Task: estimate the SevenNet-l3i5 (machine-learned potential) result for Be2Cu [Fd-3m].
Answer: V/N 9.1 A^3/atom

Task: estimate the MACE-MPA-0 (machine-learned potential) result for Al5InAs6 [Cm].
Answer: V/N 24.2 A^3/atom

Task: estimate the PET-MAD-S 1.6 (machine-learned potential) result for monoclinic ordered Sc0.8In0.2N [C2/m] ((001) plane strained biaxially by -1.6%).
Answer: V/N 11.3 A^3/atom

Q: What does GGA-PBE give for rhombohedral HgCdSeTe [R3m]?
A: The V/N is 33.8 A^3/atom.

Task: estimate the GGA-PBE result for orthorhombic Ni2InSb [Pmma] (+1% [001] uniaxial strain).
Answer: V/N 17.7 A^3/atom

Q: What does DFT-LDA give for orthorhombic ZrNb3Si4 [Pmm2]?
A: The V/N is 15.7 A^3/atom.

Task: estimate the GFN1-xTB (tight binding) result for trigonal ordered Ga0.5Al0.5P [P3m1].
Answer: V/N 22.0 A^3/atom

Task: estimate the GGA-PBE result for SnGe3O8 [Pmmm].
Answer: V/N 10.5 A^3/atom

Task: estimate the MACE-MPA-0+D3(BJ) (machine-learned potential) result for rhombohedral CuTaO3 [R-3c].
Answer: V/N 11.2 A^3/atom

Q: What does SevenNet-0 (machine-learned potential) give for monoclinic La4PO4Cl [C2/m]?
A: The V/N is 20.6 A^3/atom.

Task: estimate the DFT-LDA result for trigonal TaWMo3P5 [P3m1].
Answer: V/N 14.3 A^3/atom

Task: estimate the GFN1-xTB (tight binding) result for orthorhombic B3PAs2 [Imm2].
Answer: V/N 12.7 A^3/atom

Q: What does GGA-PBE give for CsCl-type MnHg?
A: The V/N is 18.1 A^3/atom.
Experimentally, it has a volume of 18.21 Å³/atom (diffraction).

Task: estimate the GGA-PBEsol result for tetragonal BiAsS4 [I4_1/a].
Answer: V/N 22.4 A^3/atom

Task: estimate the GGA-PBE result for Fe9Cu3C5 [P-62m].
Answer: V/N 9.3 A^3/atom

Task: estimate the GGA-PBE result for monoclinic Ta2O5 [Cm] (-1.6% [001] uniaxial strain).
Answer: V/N 13.0 A^3/atom
Experiment gives unstrained Ta2O5 (Pmmm) a volume of 12.73 Å³/atom (diffraction).